Calculated properties

compound; symmetry; system; measured; functional; remark; result
YScAg2 intermetallic; Fm-3m, cubic; (331) facet; -; GGA-PBE; -; surface formation energy 1.12 J m⁻²
Nd4O4Se3; Amm2, orthorhombic; -; -; r²SCAN; -; K_0 88 GPa
PbCdTeO6; P-31c, trigonal; -; -; HSE; -; calculated electronic band gap 2.21 eV
Si: silicon with 1 B and 1 C added, in charge state +1, structure 2ae84d; -; -; -; our DFT code (PBEsol); -; ΔE vs. initial structure -2.34 eV
Pt3Sn on Ir(111) at 180 °C and +1.5% strain; -; -; -; VASP (RPBE); -; "lowest energy of exchange with the subsurface layer 0.71 eV; frequency of the M–CO stretching mode for atop-bound CO 474 cm-1; T_desorption 253 K; CO surface coverage 0.004 ML"
NbC/(AlN)_12/GaN (ε = −0.2%, In at channel plane no. 2); -; -; -; our DFT code (PBE); planes in order from the GaN; "sheet concentration N_s 20.0 10¹²/cm²; average barrier height 2.00 eV; smallest buckling amplitude among the nitride planes 0.58 Å; depth of the 2DEG in the channel 3.82 Å; subband spacing 0.841 eV"
lanthanum gadolinium actinium oxide LaGdAc2O6; C2/m, monoclinic; -; -; r²SCAN; -; "volumetric mass density 8.31 g/cm³; energy relative to the most stable decomposition products 34 meV/atom; cohesive energy of the solid 6.82 eV per atom"
Cu3NbTe2S2; Cmm2, orthorhombic; -; -; r2SCAN+rVV10; -; magnetization M 0.00 μB/atom
GaSbO4; I4_1md, tetragonal; -; -; HSE; -; calculated minimum direct band gap 2.91 eV
Nb5Ga3 intermetallic; I4/mcm, tetragonal; -; volume 16.78 Å³/atom (diffraction); r²SCAN; -; volume per atom 16.8 Å3/atom
YOF (0001); R-3m, rhombohedral; -; -; r2SCAN+rVV10; -; "semilocal IP 6.90 eV; electron affinity (semilocal DFT) 1.56 eV"
beryllium aluminum telluride BeAl2Te4; I-42m, tetragonal; -; -; HSE06+D3; -; volume per atom 27.3 Å3/atom
Tl(BF4)F2; P2_1/c, monoclinic; -; -; r2SCAN+rVV10; -; magnetization M 0.00 μB/atom
BaNiTeO6 (0001); P312, trigonal; no spin; -; r2SCAN+rVV10; -; surface formation energy 1.10 J m⁻²
Sr(OH)Br; C2/m, monoclinic; -; -; HSE; -; calculated electronic band gap 5.75 eV
SrYPd2 intermetallic; P4/mmm, tetragonal; -; -; r²SCAN; -; magnetization M 0.00 μB/atom
strontium germanide Sr5Ge3; I4/mcm, tetragonal; -; -; GGA-PBE; -; "volumetric mass density 4.10 g/cm³; energy relative to the most stable decomposition products 3 meV/atom; cohesive energy of the solid 2.96 eV per atom; D(E_F) 0.37 per eV per atom"
gadolinium gallium germanide GdGaGe; P-6m2, hexagonal; -; -; r²SCAN; -; heat of formation -0.69 eV per atom
copper zinc scandium sulfide CuZn2ScS4; R3m, rhombohedral; -; -; r²SCAN; -; volume per atom 19.3 Å3/atom
Na3La2Th intermetallic; P-3m1, trigonal; -; -; BEEF-vdW; -; magnetization M 0.00 μB/atom
mercury tin fluoride HgSnF6; R-3, rhombohedral; (2-1-16) facet; -; rev-vdW-DF2; -; surface formation energy 0.45 J m⁻²
half-Heusler TbNiSb; -; -; -; r²SCAN; -; heat of formation -1.01 eV per atom
yttrium bismuth chloride YBiCl6; R-3, rhombohedral; -; -; r2SCAN+rVV10; -; magnetization M 0.00 μB/atom
CaCoSi; P4/nmm; -; -; GGA-PBE; -; magnetization M 0.00 μB/atom
ZnPoO3; R3c, rhombohedral; -; -; r2SCAN+D4; -; volume per atom 13.0 Å3/atom
Be2SiAs2I2; P-4m2, tetragonal; -; -; HSE06+D3; -; "calculated minimum direct band gap 1.77 eV; volumetric mass density 4.68 g/cm³; energy relative to the most stable decomposition products 21 meV/atom"
LuAuSn intermetallic; P-6m2, hexagonal; (10-12) facet; -; r2SCAN+rVV10; -; surface formation energy 1.23 J m⁻²
platinum on rhenium on ruthenium (0001) at a temperature of 220 °C; -; -; -; our DFT code (PBE); -; "d-band centre (ε_d) -3.02 eV; lowest energy of exchange with the subsurface layer 1.09 eV; E_ads(CO) -1.16 eV; frequency of the M–CO stretching mode for atop-bound CO 443 cm-1; vibrational frequency of the C–O stretch of CO on the atop site 2062 cm-1"
α-Cs2MoO4; -; -; formation enthalpy -1514.6 kJ/mol; r²SCAN; -; heat of formation -2.29 eV per atom
Ca3TeO6; P21/c; gap: HSE06, wavelength: 589, thickness: 500; -; r2SCAN with independent particles and HSE06's gap, at long wavelengths; -; "static refractive index in the independent-particle approximation 1.82; IPA birefringence Δn(0) in the static limit 0.017"
zincite (ZnO); -; -; band gap 3.37 eV (powder, 10 K, photoluminescence); HSE; -; calculated minimum direct band gap 2.53 eV
Pt2Be intermetallic; Fm-3m, cubic; -; -; GGA-PBE; -; heat of formation -0.50 eV per atom